First-principles data

With PET-OMat-S (machine-learned potential), we obtain for TiWCoRu5Al4 (Pmm2) a transverse sound velocity v_t of the polycrystalline aggregate of 3.404 km/s and a Debye temperature derived from elastic moduli of 471.1 K.
Calculations on Bi2SiO5 (Cmc21) with r2SCAN yield a formation enthalpy of -2.02 eV per atom.
With r2SCAN, we obtain for the neutral Ga vacancy (VGa) (5-fold site) in AsGa3Pt4Sr2 (#21) (30-atom supercell, elemental reference states) a defect formation enthalpy ΔH_f of 1.99 eV.
With PBEsol, we obtain for a (100)-oriented surface of AgF6FeK (#5) (11.8 Å thick) (remark: doubtful: the cells may be in different spin or electronic states, so their differences needn't come from the stated change) a largest atomic spin magnetic moment of 3.693 μ_B.
With HISS, we obtain for a (11-20)-oriented surface of F6FeLiRa (#149) (10.6 Å thick) an electron affinity χ of 3.85 eV.
With HSE12s, we obtain for FeNi5Pd2 (#139) a calculated E_gap of 0.00 eV.
With LDA, we obtain for a (010)-oriented surface of Hf2IrPd (#63) (9.6 Å thick) a near-Fermi-level density of states (DOS, window half-width ≈ 0.2 eV) of 0.965 states/eV per atom.
Calculations on the (100) surface of LaBiO2Te (I4mm) (6.1 Å film) with r2SCAN yield an ionization potential (IP) of 4.60 eV.
Calculations on the neutral Sr vacancy (VSr) in MnO6Sr2W (#14) (40-atom supercell, elemental reference states) with PBEsol (remark: not the ground state) yield a defect formation enthalpy ΔH_f of 4.37 eV.
Calculations on a (100)-oriented surface of BPdPt2 (#63) (6.7 Å thick) with HSE06 yield a vacuum work function of 5.13 eV.
Calculations on the neutral Zn vacancy (VZn) in zinc metatitanate (ZnTiO3) (#2) (30-atom supercell, elemental reference states) with AM05 (remark: doubtful: it includes the strain energy of another functional's geometry) yield a defect formation enthalpy ΔH_f of 5.79 eV.
Calculations on a (001)-oriented surface of IrO4Y (#14) (3.6 Å thick) with PBEsol yield an electron affinity χ of 4.60 eV.
Calculations on a neutral Ar interstitial defect (Ar_i) in CuF11NaZr2 (#2) (30-atom host supercell) with HSE06 yield a calculated electronic gap between occupied and empty levels of 5.017 eV, a net magnetic moment of the simulation cell (spin only) of 2 μ_B and a largest atomic spin magnetic moment of 0.858 μ_B.
With HISS+SOC, we obtain for a (100)-oriented surface of niobium tetratelluride (NbTe4) (#124) (19.5 Å thick) a calculated E_gap of 0.00 eV. Measurements on bulk NbTe4 (P4/mcc) find a band gap of 0 eV (metallic, no gap).
Calculations on a (10-10)-oriented surface of CoZnZr (#189) (5.9 Å thick) with MACE-MPA-0 (machine-learned potential) yield a surface formation energy of 1.96 J m⁻².
Calculations on SrScAgSeTe2 (Cmcm) with PBEsol yield a bulk modulus K of 49 GPa.
With PET-MAD-S 1.6 (machine-learned potential), we obtain for Cd4S7SeSn2 (#6) a G_VRH of 12.98 GPa, a Hill-averaged Young's modulus of 34.07 GPa, a highest phonon frequency at q = 0 for the cell used in the calculation of 346.4 cm-1, a ΔH_mix relative to Cd2SnSe4 (I-42m) and Cd2SnS4 (I-42m) of 1.221 meV per atom, a Poisson's ratio (Voigt–Reuss–Hill average) of 0.312 and a longitudinal wave speed c_L in a polycrystal of 3.314 km/s.
Calculations on GaHg5Mg2Te8 (#1) (close dopant pair) with MS-PBEl yield a calculated electronic gap between occupied and empty levels of 0.000 eV.
With HSE06, we obtain for NiPd2Te6 (#162) a near-Fermi-level density of states (DOS, window half-width ≈ 0.4 eV) of 0.369 states/eV per atom.
With HSE06, we obtain for Br6HgRbSc (#149) a calculated lowest direct band-gap energy E_dir of 3.190 eV.
With PBEsol, we obtain for CoLaSr (#63) a cell volume per atom of 30.6 A^3/atom.
With SG4, we obtain for Si replacing Sn (SiSn) in chalcopyrite zinc tin arsenide (#122) (1 out of 8) a ΔE_sub of 0.10 eV.
With HSE06, we obtain for Sc substituting for Ga in wurtzite GaP (P63mc) (1 in 18) a calculated largest energy gap near the Fermi level of 2.182 eV and a calculated electronic gap between occupied and empty levels of 2.182 eV. In experiments on GaP (P63mc), the band gap is 2.19 eV (nanostructure, film, 10 K, photoluminescence excitation).
Calculations on the neutral O vacancy (VO) in Ba3Nb4O12 (#229) (38-atom host supercell) with r2SCAN (remark: doubtful) yield a near-Fermi-level density of states (DOS, window half-width ≈ 0.4 eV) of 0.254 states/eV per atom.
With HSE06, we obtain for AuNiPd2 (#123) a total magnetic moment per atom of 0.42 Bohr magnetons per atom.
With HSEsol, we obtain for As substituting for N (site 2 of 4) in HfZr4CN4 (I4mm) (1 in 20) a near-Fermi-level density of states (DOS, window half-width ≈ 0.4 eV) of 0.231 states/eV per atom.
With r2SCAN, we obtain for Si substituting for Ga (site 3 of 4) in In3Ga5P8 (Fmm2) (20% Si) a lattice parameter a of 7.989 Å, a unit-cell parameter b of 8.035 Å, a cell parameter along the c axis of 21.87 Å, a ⟨d_NN⟩ (dopant site, 4-fold coordination) of 2.287 Å and a relative variation of the volume per atom of -0.915 %.
With HSE06, we obtain for Nb4S2Se2Ta (#12) a near-Fermi-level density of states (DOS, window half-width ≈ 0.4 eV) of 0.392 states/eV per atom.
Calculations on a neutral Rh-on-Mn antisite (site 3 of 3) in La2Mn3RhP4 (P-4m2) (30-atom cell) with r2SCAN yield a near-Fermi-level density of states (DOS, window half-width ≈ 0.4 eV) of 0.618 states/eV per atom, a spin polarisation in the vicinity of the Fermi level of -4.89 %, a net magnetic moment of the simulation cell (spin only) of 26.4 μ_B and a largest atomic spin magnetic moment of 3.277 μ_B.
Calculations on a (11-20)-oriented surface of C3Nb2VW (#160) (6.1 Å thick) with optB88-vdW yield a near-Fermi-level density of states (DOS, window half-width ≈ 0.2 eV) of 0.566 states/eV per atom.
With PBEsol, we obtain for a (11-20)-oriented surface of AgCo2Ir (#166) (6.6 Å thick) a mean nearest-neighbour (NN) spacing of 2.438 Å, a film thickness t from the outermost nuclear positions of 5.788 Å and a shortest nearest-neighbor distance of 2.263 Å.
Calculations on a (10-10)-oriented surface of Co2Ga2Ge (#164) (10.2 Å thick) with HSE06 yield a calculated E_gap of 0.00 eV.